DFT results

- HgZnS<sub>2</sub> (space group P3m1, #156), +3% uniaxial strain along [11-20]: GW (G0W0@PBE) calculated smallest direct gap 1.015 eV
- ThRu2Ge2 (space group I4/mmm), +0.8% uniaxial strain along [110]: PET-OMat-S (machine-learned potential) (remark: without LO-TO splitting) top optical phonon 277 cm⁻¹
- Sr<sub>2</sub>HfSnO<sub>6</sub> (space group Fm-3m, #225): PBE0@PBE calculated smallest direct gap 6.213 eV
- HfPbTe2Se2, isolated sheet, cell parameters taken from HfSnTe2Se2: DFT-PBEsol (remark: doubtful) work function 5.27 eV
- Ge5Sn (space group I-4m2), +1.5% uniaxial strain along [001], other dimensions held: GFN1-xTB (tight binding) energy relative to the unstrained cell 1.707 meV/atom, uniaxial stress, positive in tension 1.427 GPa
- ZnHgSeTe (space group Pmm2, #25), -0.5% biaxial strain in the (100) plane: Stillinger-Weber (force field) volume 27.9 Å³ per atom
- Mg5Hg (space group P2/m): LDA (VWN) density of states within about 0.4 eV of the Fermi level 0.359 states/eV per atom
- wurtzite SiGe (space group P6<sub>3</sub>mc, #186): PET-OMat-S (machine-learned potential) volume 21.9 Å³ per atom
- CrCTe (space group Pmn2<sub>1</sub>, #31), -2% biaxial strain in the (010) plane: DFT-PBE net moment 0.74 μB per atom
- Sc4YAl2N7 (space group R3m), at 8 GPa: DFT-PBE volume 10.7 Å³ per atom
- Hf<sub>2</sub>TiN<sub>3</sub> (space group C2/m, #12), C2/m order: DFT (LDA) (remark: doubtful: it includes the strain energy of another functional's geometry) energy relative to the Immm order 0.276 meV/atom
- WCu (space group P4/nmm, #129), -1.6% biaxial strain in the (100) plane: PET-MAD-S 1.6 (machine-learned potential) volume 13.9 Å³ per atom
- CdSn3O4 (space group P4mm): rev-vdW-DF2 hole mass (harmonic mean over directions) 0.944 m_e
- BC<sub>2</sub>N (space group P222<sub>1</sub>, #17): DFT (LDA) volume 5.7 Å³ per atom
- TiO<sub>2</sub> (space group Fd-3m, #227): CHGNet 0.3.0 (machine-learned potential) shear modulus (Hill average) 47.05 GPa, Young's modulus (Hill average) 122.7 GPa, elastic constant C11 140.1 GPa, elastic constant C12 86.12 GPa, elastic constant C44 68.28 GPa, Poisson's ratio (Hill average) 0.304 [measured: TiO2 (phase not stated): Young's modulus 290 GPa (ceramic), Poisson's ratio 0.28 (polycrystal, 298 K); TiO2 (rutile, P42/mnm): shear modulus 108.1 GPa]
- Ti<sub>2</sub>PN (space group P4/mmm, #123), at 9 GPa: DFT-PBE change in volume -4.612 %
- FeCo<sub>2</sub>Ni (space group P4/mmm, #123), -1% biaxial strain in the (100) plane: DFT-PBEsol lattice constant c 3.468 Å, density 9.202 g/cm³, mean distance to the nearest neighbour 2.442 Å, shortest distance from Co to its first shell of neighbours 2.442 Å, longest distance from Co to its first shell of neighbours 2.470 Å, strain normal to the (100) plane 1.269 %
- L12 FeNi3 (space group Pm-3m): DFT-PBE density 8.662 g/cm³, mean distance to the nearest neighbour 2.505 Å, lattice constant a 3.543 Å, mean distance from the Ni site to its 12 nearest neighbours 2.505 Å [measured: a = 3.545 Å (295 K)]
- Ru (space group Fm-3m): DFT (LDA) volume 13.2 Å³ per atom [measured: Ru (P63/mmc): volume 13.55 Å³/atom (diffraction)]
- Ho<sub>2</sub>Y<sub>2</sub>Ni<sub>9</sub>Ge<sub>5</sub> (space group R-3m, #166): DFT-PBE energy of formation -0.56 eV per atom
- HfGeSi<sub>2</sub>O<sub>8</sub> (space group P3m1, #156), at 1.5 GPa: DFT-PBE hole mass (harmonic mean over directions) 1.764 m_e
- Ba<sub>2</sub>PbTi<sub>3</sub>O<sub>9</sub> (space group P4/mmm, #123), at 5 GPa: DFT-PBE volume 12.5 Å³ per atom
- Hf<sub>3</sub>Zr<sub>3</sub>Al<sub>6</sub>C<sub>10</sub> (space group P3m1, #156): DFT-PBE density of states within about 0.4 eV of the Fermi level 0.091 states/eV per atom
- Cd<sub>2</sub>SSe (space group P-4m2, #115), +2% uniaxial strain along [100]: DFT-PBE lattice constant c 5.978 Å, density 4.969 g/cm³, mean distance to the nearest neighbour 2.610 Å, shortest distance from Cd to its first shell of neighbours 2.587 Å, longest distance from Cd to its first shell of neighbours 2.678 Å, mean transverse strain -0.698 %